compound  space group  system  functional  remark  result  measured
CrTaO4  Cmmm  -  PBE  -  D(E) averaged from about 0.4 eV below to about 0.4 eV above E_F 0.097 states/eV per atom; spin polarization around the Fermi energy 85.99 %; maximum site-projected spin moment 2.947 Bohr magnetons  -
MoO₂  -  film with its surfaces parallel to the (100) planes, about 9 Å thick, with S for the outermost O  LDA  doubtful  E_vac − E_F 5.64 eV  -
orthorhombic Al₅PAs₄  Imm2, #44  -  PBEsol  -  calculated smallest direct gap 1.300 eV  -
monoclinic GeSi₂N₄(010)  P2₁/m, #11  7.4 Å film  LDA  -  calculated band gap 1.03 eV  -
HfTiN  Cmmm  neutral N vacancy (next to 4 Hf and 2 Ti), 24-atom cell  PBE  -  D(E) averaged from about 0.4 eV below to about 0.4 eV above E_F 0.567 states/eV per atom  -
cubic Al₄P₃N  P4̄3m, #215  -  PBE  -  directionally averaged hole effective mass (harmonic mean) 0.408 m_e; modulus of rigidity (Hill average) 55.78 GPa; E_VRH 140.1 GPa; highest Γ-point phonon frequency of the simulation cell 491.8 cm⁻¹; ΔH_mix relative to AlN (F4̄3m) and AlP (F4̄3m) 181.3 meV per atom; VRH Poisson's ratio 0.256  -
trigonal AuCuIn₂  P3̄m1, #164  -  PBEsol  -  formation enthalpy -0.12 eV/atom  -
Nb3WC4  Pm-3m  -  PBEsol  -  D(E) averaged from about 0.4 eV below to about 0.4 eV above E_F 0.396 states/eV per atom  -
α-Zr  P63/mmc  (0001) surface, 10.2 Å film  MACE-MPA-0 (machine-learned potential)  -  γ_surf 1.45 J m-2  Zr (α (hcp), P63/mmc): mean surface energy = 1.9 J/m²
MoPt2-type VNi₂(001)  -  7.5 Å film  PBE  -  D(E) averaged from about 0.2 eV below to about 0.2 eV above E_F 1.403 states/eV per atom  -
Nb2W2Te3Se5  -  sheet  PBEsol  -  mixing energy relative to isostructural NbWSe₄ and NbWTe₄ sheets 6.327 meV per atom  -
rock-salt SnTe  Fm-3m  (001) surface, 12.8 Å film  HSEsol  doubtful: the step to a band edge, which was taken from another method's bands, may not hold here  calculated band gap 0.86 eV  bulk SnTe (Fm-3m): band gap = 0.18 eV
wurtzite ZnTe  P63mc  (10-10) surface, 15.1 Å film  WC  -  IP 5.24 eV  ZnTe (cubic): ionisation energy = 5.76 eV (298 K, photoelectric threshold)
Mo₂GaC MAX phase  -  neutral Ga-site vacancy (VGa), 32-atom cell  LDA  -  D(E) averaged from about 0.4 eV below to about 0.4 eV above E_F 0.578 states/eV per atom  -
orthorhombic TaW(010)  Cmmm, #65  11.6 Å film  SevenNet-0 (machine-learned potential)  -  γ_surf 2.59 J m-2  -
orthorhombic WMoSe₄  Pmma, #51  ultrathin sheet, 1 layer  vdW-DF-cx  -  calculated band gap 1.52 eV  Mo0.5W0.5Se2 (monolayer, P63/mmc): optical gap = 1.57 eV (monolayer, 300 K, photoluminescence)